Simulation summary

Formula; Space group; Functional; Remark; Formation energy [eV/atom]; experimental value
Cd7Se2Te5; C2/m, #12; HSE06; doubtful: it includes the strain energy of another functional's geometry; -0.44; -
cadmium silicon phosphide chalcopyrite; -; r2SCAN+D3(BJ)-ATM; -; -0.29; formation enthalpy -108.8 kJ/mol
GaTi4Ge; P-6m2, #187; r2SCAN; -; -0.55; -
Ag2Pt4Mg2B; I4/mmm, #139; r2SCAN; -; -0.52; -
Ge3Pb3C2; Cm; AM05; doubtful: it includes the strain energy of another functional's geometry; 0.74; -
CuLuGe; P63mc, #186; r2SCAN; -; -0.72; -
ordered InP0.25As0.75; Amm2, #38; LDA; -; -0.21; -
CuPSe; Pmn21; HSE06; doubtful: it includes the strain energy of another functional's geometry; 0.06; -
ordered In0.625Al0.375N; Cm, #8; PET-OMAD-S (machine-learned potential); -; -0.51; -
cesium lead triiodide; I4/mcm, #140; PBEsol; -; -1.19; CsPbI3 (Pnma): formation enthalpy -538.9 kJ/mol (solution calorimetry in DMSO)
Rh2TiSc3; P4mm, #99; PBEsol; -; -0.55; -
Ag5Ti; P4/mmm, #123; r2SCAN; doubtful: a missing or small moment may come from starting with too little spin, or none; 0.05; -